Computed values

UAs (uranium arsenide) [P6_3/mmc], starting from the wurtzite structure; MACE-MPA-0 (machine-learned potential); volume 30.4 A^3/atom [observed: UAs (Fm-3m): volume 23.96 Å³/atom (diffraction)]
BaLuAgS3 [Cmcm]; v2-sregTM; computed direct band gap 1.906 eV
Ir9MoV2 [P4/mmm]; r2SCAN; elastic stiffness constant C33 594.7 GPa; elastic stiffness constant C44 275.0 GPa; Voigt-Reuss-Hill Poisson ratio ν_VRH 0.229; isotropic aggregate V_P 5.902 km/s; S-wave velocity of the polycrystalline material 3.501 km/s; Debye temperature derived from elastic moduli 478.6 K
WV4 [I4/m]; r2SCAN; mass density 9.344 g/cm3; mean nearest-neighbour (NN) spacing 2.600 Å; unit cell dimension a 6.747 Å; c-axis lattice parameter 3.027 Å; average V-site bond length (14 nearest neighbors) 2.788 Å